How well do first-principles methods describe CrNbF6 (I4/mmm)?

Volume. In the lab it is 16.22 Å³/atom (293 K, diffraction). Calculations give 17.1 Å³/atom with DFT-r2SCAN, 17.69 Å³/atom with DFT-PBE, 17.19 Å³/atom with r²SCAN+U, 17.97 Å³/atom with PBE+U and 17.87 Å³/atom with MACE-MPA-0+D3(BJ) (machine-learned potential).

Lattice constant c. In the lab it is 8.453 Å (293 K, diffraction). Calculations give 8.549 Å with DFT-r2SCAN.

Lattice constant a. Experiment gives 5.54 Å (powder diffraction) and 5.54 Å (293 K, diffraction). Calculations give 5.653 Å with DFT-r2SCAN.